Computed values

With DFT-HSE06, we obtain for BaSr4U3O14 [Cmce] a volume of 16.1 Å³ per atom. Calculations on DyAg5Al7 [Imm2] with DFT-r2SCAN yield a bulk modulus of 103 GPa. Calculations on Pd6AgHg5 [P2/m] with r²SCAN+rVV10 yield a bulk modulus of 142 GPa. Calculations on He in an interstitial position in Pd7SnP2 [I4/mmm] with DFT-r2SCAN (remark: in a cell of 20 atoms) yield a binding energy Eb of one inserted He atom of -1.32 eV and a volume change on inserting one He atom of 5.9 Å^3. With RPBE, we obtain for a (110)-oriented FeCo2 surface [P4/mmm] a COOH adsorption energy (RPBE) of -0.68 eV, a HCOO adsorption energy (RPBE) of -1.34 eV and a RPBE adsorption energy difference (COOH minus HCOO) of 0.662 eV. Calculations on Na2BaGeO4 [P213] with DFT-HSE06 yield a magnetic moment per atom of 0.00 μB/atom. With DFT-PBEsol, we obtain for perovskite MgNi3C an E_f of -0.17 eV atom⁻¹. Calculations on Tl2MnGeTe4 [I-42m] with r²SCAN+rVV10 yield a density of 7.02 g/cc, an energy above the convex hull of competing phases of -10 meV/atom and a cohesive energy Ec of 3.12 eV atom⁻¹. Calculations on a (111)-oriented Co2MnSb surface [P4/mmm] (slab: large) with DFT-r2SCAN yield a r²SCAN adsorption energy of C of 2.64 eV, an energy of adsorption of CO (r²SCAN meta-GGA) of -1.73 eV and a r2SCAN adsorption energy of C relative to that of CO of 4.37 eV. Calculations on the (10-13) surface of MoN [P63/mmc] with DFT-PBEsol yield a specific surface energy of 2.37 J/m^2. With r²SCAN+rVV10, against HSE06's band edges, we obtain for substitutional Sb on the Te site in Ga7Te10 [R32] a depth of the deepest CTL from the closest band edge of 0.71 eV, a depth of the donor charge transition level from the CBM of 0.71 eV and an EA − EV of the dopant of 1.09 eV. Calculations on Li in an interstitial position in Ca3SbBO3 [P6_3/mmc] with r²SCAN, against HSE06's band edges yield a depth of the donor charge transition level from the CBM of 0.34 eV, an acceptor CTL w.r.t. VBM of 2.61 eV and a depth of the deepest CTL from the closest band edge of 0.34 eV. Calculations on Hg3BeSe4 [I-42m] with HISS yield a calculated Eg (HISS) of 1.14 eV and a calculated difference between the lowest direct and fundamental band gaps (E_dir − Eg) in HISS of 0.00 eV. As measured, GdRh3B2 (P6/mmm) has a saturation moment per atom of 1.283 μB. With r²SCAN+rVV10, we obtain for GdRh3B2 [P6/mmm] a magnetic moment per atom of 1.21 μB/atom. With r²SCAN+rVV10, we obtain for NiAl2S4 [P-3m1] a bulk modulus of 45 GPa. Calculations on a (10-12)-oriented Fe2Co3Ge surface [P-3m1] with RPBE (remark: on (10−12), next to Co and Fe) yield a DFT-RPBE CO dissociation barrier starting from the gas-phase molecule of 0.38 eV, a ΔE‡(CO* dissociation, RPBE) of 1.85 eV, a DFT-RPBE transition state energy for dissociative chemisorption of CO of 0.38 eV and a DFT-RPBE energy of side-by-side CO dissociation products of -1.48 eV.